Computed values

We ran r2SCAN+rVV10 on Zr$_2$Si (110) (No. 140) and found that its specific surface energy is 2.54 J m-2.

We ran band alignment in G0W0 (on r2SCAN's bands) on monoclinic AgSbS$_2$ (102) (No. 15) (against: InP) and found that its G0W0 ionization potential is 6.27 eV, its electron affinity from one-shot GW is 4.24 eV, its G0W0 conduction band offset relative to InP is 0.30 eV, its one-shot GW hole barrier ΔE$_v$ from InP is 0.28 eV and its lower of the electron and hole barriers from InP (G0W0) is 0.28 eV.

When Ti$_4$BN$_3$ (No. 12) is calculated with r2SCAN, the D$_{calc}$ is 5.12 g/cm3, the ΔE vs. competing phases is 113 meV per atom, the E$_{coh}$ per atom is 6.52 eV per atom and the DOS(E$_F$) is 0.34 per eV per atom.

We ran rev-vdW-DF2 on Ga2SiS (I-42d) and found that its computed bandgap is 1.19 eV.

When La5BiTe4 (I4/mmm) is calculated with r2SCAN+rVV10, the particle elongation (Gibbs–Wulff construction) is 1, the degree of flatness of the equilibrium particle shape is 1.036, the weighted surface energy of the Wulff shape is 0.59 J m-2, the formation energy ΔE$_f$ for a 5 nm crystallite is -1.553 eV per atom and the ECS sphericity is 0.81.

We ran r2SCAN on ReFe15P64 (C2) (remark: the magnetic order is undecided) and found that its magnetic moment per atom is 0.00 μB per atom.

When Ti-site Co in Pb$_2$Ti$_3$O$_8$ (No. 12) is calculated with r2SCAN+rVV10, against HSE06's band edges, the acceptor ionization energy ΔE$_A$ from the valence band edge is 0.77 eV and the deepest defect transition level, from the nearer of the VBM and CBM is 1.04 eV.

When chalcopyrite AgGaSe2 (I-42d) is calculated with DD-r2SCANH with spin-orbit coupling, the computed bandgap is 1.53 eV. In the lab, AgGaSe2 (I-42d) shows a band gap of 1.83 eV.

When CaLaAuSi3 (#69) is calculated with r2SCAN, the particle elongation (Gibbs–Wulff construction) is 1.02, the degree of flatness of the equilibrium particle shape is 1.02, the weighted surface energy of the Wulff shape is 0.98 J m-2, the formation energy ΔE$_f$ for a 5 nm crystallite is -0.626 eV per atom and the ECS sphericity is 0.92.

We ran an optimally tuned hybrid with spin-orbit coupling on scheelite-type BaMoO$_4$ and found that its computed bandgap is 6.62 eV. In experiments on it, the optical gap is 4.5 eV (scheelite, powder, ball-milled 5 h at 500 rpm, crystallite size 24 nm, UV-Vis absorption).

We ran HSE06 on Ce$_{11}$O$_{20}$ (No. 2) and found that its computed bandgap is 0.08 eV.

When Ga7AlAs8 (F-43m) is calculated with HSE06, the computed bandgap is 1.41 eV.

When Ba2InNbO6 (Fm-3m) is calculated with evGW0 from r2SCAN, the evGW0 direct band gap is 5.91 eV.

We ran r2SCAN on PdSi$_7$O$_{16}$ (No. 5) and found that its B$_0$ is 37 GPa.

We ran r2SCAN on LiCa$_3$RuO$_6$ (No. 167) and found that its D$_{calc}$ is 4.11 g/cm3, its ΔE vs. competing phases is -31 meV per atom and its E$_{coh}$ per atom is 5.35 eV per atom.

When ErVO3 (Pnma) is calculated with HSE06, the enthalpy of formation is -3.31 eV per atom.